Pb3Si3Sn2 in Amm2
functional: DFT (PBEsol)
calculated Eg: 0.00 eV

Al4C4Si in P63mc, under 3 GPa
functional: hybrid DFT (HSE06)
calculated Eg: 1.96 eV
experiment: Al4C4Si (hexagonal, P63mc) at ambient pressure: band gap 2.4 eV (single crystal, UV-Vis-NIR transmittance)